Simulation summary

RbAuI₂ in P6₃/mmc by hybrid DFT (HSE06) → calculated VBM–CBM gap 4.16 eV
Ca₂AsI in R3̄m by DFT-PBEsol → calculated VBM–CBM gap 1.36 eV
TiNi₄Ga in F4̄3m by hybrid DFT (HSE06) → calculated VBM–CBM gap 0.00 eV
SrLaRh₂N₂ in P4̄m2 by DFT (LDA) → calculated VBM–CBM gap 0.00 eV
Ta3NbAs4O4 in P1 by optPBE-vdW → calculated VBM–CBM gap 0.00 eV
H₃SBr in R3m by HSE06+D3 → calculated VBM–CBM gap 5.74 eV
LiZrPdIn in F-43m, on the lattice of LiTiPdIn by DFT (r2SCAN) → calculated VBM–CBM gap 0.93 eV
BaTiAs₂ in P6₃/mmc, +3.6% isotropic strain within the (0001) plane by HISS → calculated VBM–CBM gap 0.00 eV
half-Heusler TiCoAs, at 16 GPa by DD-r2SCANH → calculated VBM–CBM gap 1.84 eV
wurtzite beryllium sulfide in P6₃mc by hybrid DFT (HSE06) → calculated VBM–CBM gap 4.66 eV; vs experiment: BeS (F-43m): band gap 5.5 eV
CuRhPt₂Al₄ in P4mm by r2SCAN+SOC → calculated VBM–CBM gap 0.00 eV
Ti₃Ru in Immm, +2% isotropic strain within the (001) plane by DFT (r2SCAN) → calculated VBM–CBM gap 0.00 eV
YInGe₂O₇ in C2, -1% isotropic strain within the (001) plane by vdW-DF-C09 → calculated VBM–CBM gap 2.96 eV
HZO (HfZrO₄) in I4̄m2, at 5 GPa by WC → calculated VBM–CBM gap 4.05 eV
LiAgAl₂Se₃Te in P1 by r2SCAN+SOC → calculated VBM–CBM gap 2.37 eV
K₂CaH₃F in Immm, -0.5% isotropic strain within the (001) plane by DFT (LDA) → calculated VBM–CBM gap 2.88 eV
RbCoF6 in R-3m by HSEsol → calculated VBM–CBM gap 2.70 eV
Cd3ZnTe4 in P-4m2 by MS1 → calculated VBM–CBM gap 0.98 eV
InCu₂Sn₄ in R3̄m by HSE12 → calculated VBM–CBM gap 0.00 eV
MgAg₂Cu in I4/mmm, under biaxial strain of +2.4% in the (110) plane, other dimensions fixed by hybrid DFT (HSE06) → calculated VBM–CBM gap 0.00 eV
Cs3RbAu2P2 in Pm, +1.5% biaxial strain in the (001) plane by hybrid DFT (HSE06) → calculated VBM–CBM gap 1.41 eV
B₂NP in Pmn2₁ by OFR2 → calculated VBM–CBM gap 0.48 eV
lithium metavanadate (LiVO₃) in Cm by hybrid DFT (HSE06) → calculated VBM–CBM gap 4.27 eV; vs experiment: LiVO3 (C2/c): band gap 3.1 eV (powder, 295 K, diffuse reflectance)
GaSc₃SeTe₅ in Pm by hybrid DFT (HSE06) (remark: doubtful) → calculated VBM–CBM gap 0.30 eV
Rb4HgP2 in R-3m by hybrid DFT (HSE06) → calculated VBM–CBM gap 1.34 eV
Mn₂GaB₆ in R3̄m by hybrid DFT (HSE06) → calculated VBM–CBM gap 0.00 eV
titanium orthosilicate (TiSiO₄) in I4̄, -1.5% isotropic strain within the (001) plane by QSGW (remark: doubtful: the result may owe much to the strain of another method's geometry) → calculated VBM–CBM gap 9.05 eV
NiNbP₂ in P6₃/mmc by PBEsol+DMFT → calculated VBM–CBM gap 0.00 eV
Ga₃AlAs₃Sb in R3m, strained +1.2% in shear between [0001] and [11̄00] by DFT (r2SCAN) → calculated VBM–CBM gap 0.32 eV
Li₂CsCl₃ in Immm by r2SCAN+SOC → calculated VBM–CBM gap 6.17 eV
Zn₂Y₂Cu₂As₃P in Cm, +1% isotropic strain within the (001) plane by r2SCANh+SOC → calculated VBM–CBM gap 0.51 eV
quicklime (CaO) by hybrid DFT (HSE06) → calculated VBM–CBM gap 5.26 eV; vs experiment: band gap 6.9 eV (rocksalt)